CaAuSb, (10-10) slab, about 8 Å thick, with In for the outermost Au | N12-SX (remark: doubtful: this k-mesh is coarse for a metal) | work function: 4.47 eV
triclinic BaAu2SnSe3S (space group P1) | DFT (r2SCAN) | energy of formation: -0.85 eV/atom
orthorhombic HfScAs (space group Pmm2) | DFT (LDA) | density of states within about 0.4 eV of the Fermi level: 0.696 states/eV per atom
rhombohedral TiAu3Zn3 (space group R-3), (10-11)-oriented surface, 11.0 Å film | hybrid DFT (HSE06) | net moment: 0.13 μB/atom
Cu3Au-type NbIr3, Rh_Ir, 1 in 24 | DFT (r2SCAN) | lattice constant a: 3.903 Å | mean distance from the doped site to its 12 nearest neighbours: 2.758 Å | change in volume per atom: -0.105 %
tetragonal HgTlCl (space group P4/nmm) | hybrid DFT (HSE06) | computed band gap: 0.00 eV
RbGdTe4 (space group P4/nbm), (100) surface, 13.5 Å film | HSEsol | ionization energy: 4.89 eV
cubic cesium silver iron chloride | r2SCAN+rVV10 (remark: not the ground state) | computed band gap: 0.81 eV; vs measured: band gap 1.55 eV
C15 TiCo2 (space group Fd-3m), Cr substituting for Ti, 1 in 8 | DFT (LDA) (remark: doubtful: it includes the strain energy of another functional's geometry) | substitution energy: 3.08 eV
tetragonal TiTa2W5 (space group I4/mmm), Sc_Ti, 1 in 4 | hybrid DFT (HSE06) | substitution energy: 1.48 eV
rhombohedral Pb2STe (space group R3m) | HISS | computed smallest direct gap: 2.026 eV
Cs2GeBr4ClI (space group I4mm) | DFT-PBEsol | energy of formation: -1.29 eV/atom